Simulation summary

hybrid DFT (HSE06) predicts that Bi2 S3 (P21/m, No. 11) has a calculated energy band gap of 1.77 eV. Experiment gives Bi2 S3 (orthorhombic, Pnma) a band gap of 1.3 eV.
hybrid DFT (HSE06) predicts that PdFeCl4 (I-4) (spins up-down-up-down) (remark: doubtful) has a total energy with respect to the ferromagnetically initialised state of -4.346 meV per Fe atom.
mBEEF gives Au1 Cr1 Fe2 N1 (P4/mmm, No. 123) a calculated energy band gap of 0.00 eV.
DFT (PBEsol) gives Rb2 Sb2 Si1 (Ibam, No. 72) a V/N of 38.1 Å³ per atom.